1. B4N3Sb [Amm2, no. 38]: HSE06 calculated bandgap energy 0.0 eV
2. PtSSe, sheet: r²SCAN (remark: without LO-TO splitting) highest Γ-point phonon frequency 324 cm^-1
3. YScB2O6 [R-3, no. 148], +3% biaxial strain in (0001), no Poisson relaxation: LDA m_e* 1.50 m0
4. HgMg2STe2 [P3m1]: PBE volume 31 Å³/atom
5. HfSnP2I2 [Pm, no. 6]: r2SCAN+rVV10 DOS within ~0.2 eV of E_F 0.258 states/eV per atom
6. Y5GaN6 [P-6m2, no. 187]: PET-OMAD-S (machine-learned potential) volume 16 Å³/atom
7. FeCoB2 [P21/m], +1.2% biaxial strain in the (010) plane: PBEsol longest center-to-vertex distance in the Fe coordination polyhedron 2.115 Å, ε_zz (z normal to the (010) plane) -1.266 %
8. double perovskite Ba2YNbO6, +1.5% biaxial strain in (110), no Poisson relaxation: PBE (remark: without LO-TO splitting) highest Γ-point phonon frequency 744 cm^-1; vs expt.: unstrained Ba2YNbO6 (Fm-3m): highest zone-centre phonon 806 cm⁻¹ (powder, Raman)
9. CrZr2CN2 [P3m1, no. 156], 6 GPa: PBE total DOS at the Fermi energy 0.119 states/eV per atom, spin polarization P close to the Fermi level -99.74 %, largest local magnetic moment (spin contribution) 2.115 μ_B
10. InSbSe2Te [R3m, no. 160]: PET-OMAD-S+D3(BJ) (machine-learned potential) (remark: without LO-TO splitting) highest Γ-point phonon frequency 197 cm^-1
11. K2TaBiS6 [P4/mmm, no. 123]: SevenNet-0 (machine-learned potential) G_VRH 18.27 GPa, Hill Young's modulus E_H 47.54 GPa, elastic stiffness coefficient c11 90.98 GPa, elastic stiffness coefficient c12 27.02 GPa, elastic stiffness coefficient c13 11.23 GPa, elastic stiffness coefficient c33 79.92 GPa
12. CrMoO6, sheet: PBEsol (remark: doubtful) conduction band minimum below the vacuum level 7.4 eV
13. GdHf2SiC [Cmcm, no. 63]: PBE+U magnetic moment per atom 0.0 μ_B/atom
14. PtPd [R-3m, no. 166], lattice parameters set to FePd values: PBE DOS within ~0.2 eV of E_F 1.629 states/eV per atom, avg. Fermi velocity v_F 3.858 10⁵ m/s
15. InGaS2 [I222, no. 23]: LDA ΔH_f -0.6 eV atom⁻¹
16. GaVGe2 [R3m, no. 160]: rev-vdW-DF2 DOS within ~0.2 eV of E_F 0.675 states/eV per atom, avg. Fermi velocity v_F 4.480 10⁵ m/s